First-principles data

Task: estimate the RPBE result for Pb₂CaLi (F-43m) (lattice fixed to that of LiCaIn₂) (remark: without LO-TO splitting).
Answer: ω_max(Γ) 256 cm^-1

Task: estimate the PET-OMat-S (machine-learned potential) result for HfSiSe (hafnium silicon selenide) (P4/nmm) (-2% (001) biaxial strain) (remark: doubtful: it relaxed to a cell whose proportions differ from the given one's by over 8%; without LO-TO splitting).
Answer: ω_max(Γ) 350 cm^-1

Task: estimate the PET-OMat-S (machine-learned potential) result for MoNbTaP₃ (Amm2) (remark: without LO-TO splitting).
Answer: ω_max(Γ) 399 cm^-1

Q: What does GGA-PBEsol give for ordered PbS₀.₅Se₀.₅ (R-3m) (remark: without LO-TO splitting)?
A: The ω_max(Γ) is 189 cm^-1.

Task: estimate the PET-MAD-S 1.6 (machine-learned potential) result for Ga₂ZnNa₆ (R-3m) (remark: without LO-TO splitting).
Answer: ω_max(Γ) 245 cm^-1

Q: What does MACE-MPA-0 (machine-learned potential) give for VInSe₄ (P2₁/c) (remark: without LO-TO splitting)?
A: The ω_max(Γ) is 199 cm^-1.

Task: estimate the bond-order (force field) result for ordered Zn₀.₅Cd₀.₅Te (P-4m2) (+2.4% (001) biaxial strain) (remark: without LO-TO splitting).
Answer: ω_max(Γ) 232 cm^-1

Task: estimate the r²SCAN result for ordered Hf₀.₅Zr₀.₅O₂ (P-4m2) (remark: without LO-TO splitting).
Answer: ω_max(Γ) 660 cm^-1

Task: estimate the GGA-PBE result for ScLuMg₆ (P-6m2) (remark: doubtful; without LO-TO splitting).
Answer: ω_max(Γ) 405 cm^-1

In the lab, unstrained MgO (rocksalt, Fm-3m) shows a highest zone-centre phonon of 396 cm⁻¹ (single crystal, 300 K, infrared spectroscopic ellipsometry).
Task: estimate the GGA-PBEsol result for wurtzite magnesium oxide (P6₃mc) (+1.5% (11-20) biaxial strain) (remark: without LO-TO splitting).
Answer: ω_max(Γ) 520 cm^-1

Task: estimate the PET-MAD-S 1.6 (machine-learned potential) result for AgLi₄I₅ (I4/mmm) (remark: without LO-TO splitting).
Answer: ω_max(Γ) 244 cm^-1

Q: What does SevenNet-l3i5 (machine-learned potential) give for Co3Fe (Pm-3m) (remark: without LO-TO splitting)?
A: The ω_max(Γ) is 272 cm^-1.

In the lab, GaAs (P63mc) shows a highest zone-centre phonon of 267 cm⁻¹ (nanostructure, Raman scattering at room temperature).
Task: estimate the GGA-PBEsol result for GaAs (gallium arsenide) (P6₃mc) (lattice fixed to that of GaP) (remark: without LO-TO splitting).
Answer: ω_max(Γ) 303 cm^-1

Q: What does SevenNet-l3i5 (machine-learned potential) give for fluorite-type cobalt disilicide (-1.5% (111) biaxial strain) (remark: without LO-TO splitting)?
A: The ω_max(Γ) is 311 cm^-1.

Q: What does vdW-DF2 give for AlCuRu (F-43m) (-1.5% (111) biaxial strain) (remark: without LO-TO splitting)?
A: The ω_max(Γ) is 257 cm^-1.

Task: estimate the GGA-PBE result for Pb₃S₂Se (P-3m1) (uniaxially strained by +1.5% along [0001]) (remark: without LO-TO splitting).
Answer: ω_max(Γ) 219 cm^-1